Calculated properties

Crystal & Space group & Case & Functional & Mean atomic volume [A^3/atom] & measured \\
\hline
NbFeCoSi & F-43m & +1.5% uniaxial strain along [110] & GGA-PBEsol & 12.3 & - \\
InP3O9 & Cc & -0.8% biaxial strain in the (001) plane & SevenNet-0 (machine-learned potential) & 13.8 & unstrained InP3O9 (Cc): volume 13.12 Å³/atom (diffraction) \\